CaMnSe2 [P-3m1, no. 164] was studied in DFT (r2SCAN), where its energy above hull equals 86 meV/atom, its cohesive energy equals 4.14 eV/atom and its density equals 4.54 g/cm³.

SrAu [Cmcm, no. 63] was studied in DFT (r2SCAN), where its volume equals 29.5 Å³ per atom. When SrAu (P21/m) is measured, the volume is 29.10 Å³/atom (diffraction).